DFT results

formula  symmetry  system  method  remark  volume [Å³/atom]  measured
sigma-AlTa2  #136  uniaxial strain ∥ [110]: +1%  PBEsol  -  16.8  -
Al2CsGe2La  #25  ε_biax = +2.4% in the (001) plane  PBE  -  28.9  -
C2Ge2PbSi3  #6  uniaxial strain ∥ [001]: -1%  SevenNet-0 (machine-learned potential)  -  17.0  -
Sr2HfSnO6  I4/m  -2% uniaxial strain along [110]  SevenNet-l3i5 (machine-learned potential)  -  13.7  -
InNbS4  Cmmm  -  PBE  -  23.1  -
ordered Al0.5Ga0.5P  #115  -  GFN1-xTB (tight binding)  -  21.9  -
ordered ZnS0.8Se0.2  #160  -  MACE-MPA-0 (machine-learned potential)  -  20.9  -
cubic BaO3Ti  #221  ε_biax = -0.75% in the (001) plane  PET-MAD-S 1.6 (machine-learned potential)  -  12.6  unstrained BaO3Ti (Pm-3m): volume = 12.86 Å³/atom (diffraction)
Si3C2Ge  P3m1  at 8 GPa  GFN1-xTB (tight binding)  doubtful: it relaxed to a cell whose proportions differ from the given one's by over 8%  14.1  -
ordered Mg0.5Cd0.5Te  #160  -  vdW-DF-cx  -  34.6  -
EuSb2Si  #156  -  PBEsol  -  31.0  -
PbCaSn2O6  P4/mmm  -  MACE-MPA-0 (machine-learned potential)  -  13.7  -
CNNbTa  #174  -  MACE-MPA-0 (machine-learned potential)  -  11.8  -
Sc2Ge2Se2S3  P3m1  +1% biaxial strain in the (0001) plane  r2SCAN+rVV10  -  21.9  -
Co3PtSi4  #146  uniaxial strain ∥ [0001]: +2%  PET-OMat-S (machine-learned potential)  -  11.9  -
C3PbSn2  #156  uniaxial strain ∥ [0001]: -2%  PBEsol  -  16.4  -